| crystal | theory | volumetric mass density [g/cc] | energy above the lowest-energy combination of other phases [meV per atom] | crystal binding energy relative to isolated atoms [eV atom⁻¹] | lab value |
|---|---|---|---|---|---|
| B1 LiH | r2SCAN+rVV10 | 0.83 | -128 | 2.46 | density = 0.77 g/cm³ (rock-salt), cohesive energy = 2.49 eV per atom (with the zero-point energy taken out) |